{"formula": "FeTaSe₄", "sg": "P-6m2", "case": "ferromagnetically ordered", "xc": "rVV10", "magnetic moment per atom [μB/atom]": 0.28}
{"formula": "FePtNi₂", "sg": "Pmma", "case": "uniaxial strain ε = -1.2% along [100]", "xc": "RPBE", "magnetic moment per atom [μB/atom]": 1.20}
{"formula": "Co₄NiIrCu₂", "sg": "P2/m", "xc": "DFT (r2SCAN)", "magnetic moment per atom [μB/atom]": 1.13}
{"formula": "NiAs-type CrTe", "sg": "P6₃/mmc", "case": "uniaxial strain ε = -1% along [11-20]", "measured": "unstrained CrTe (P63/mmc): saturation moment per atom 1.065 μB (10 K, magnetisation against field)", "xc": "optB88-vdW", "magnetic moment per atom [μB/atom]": 1.96}
{"formula": "ScFeGe", "sg": "P-62m", "case": "ε_biax = +1% in the (10-10) plane", "xc": "MS2", "magnetic moment per atom [μB/atom]": 0.75}
{"formula": "SnFe₃Ge₂", "sg": "P-6m2", "case": "ferromagnetically ordered", "xc": "DFT (PBE)", "magnetic moment per atom [μB/atom]": 0.71}
{"formula": "MnSe", "sg": "P6₃/mmc", "xc": "BLYP", "magnetic moment per atom [μB/atom]": 0.00}
{"formula": "VSn₂S₆", "sg": "P-3m1", "xc": "DFT-LDA", "magnetic moment per atom [μB/atom]": 0.11}
{"formula": "WTi2ReS8", "sg": "P-6m2", "case": "+1.6% biaxial strain in the (0001) plane", "xc": "DFT (PBE)", "remark": "doubtful: the cells may be in different spin or electronic states, so their differences needn't come from the stated change", "magnetic moment per atom [μB/atom]": 0.00}
{"formula": "GdPt₃", "sg": "Pm-3m", "xc": "DFT (PBEsol)", "magnetic moment per atom [μB/atom]": 1.76}
{"formula": "FeNiB₂", "sg": "Amm2", "xc": "WC", "magnetic moment per atom [μB/atom]": 0.23}
{"formula": "Fe₂PtNi₅", "sg": "Pmmm", "case": "ε_biax = -3% in the (001) plane", "xc": "DFT (PBE)", "magnetic moment per atom [μB/atom]": 1.17}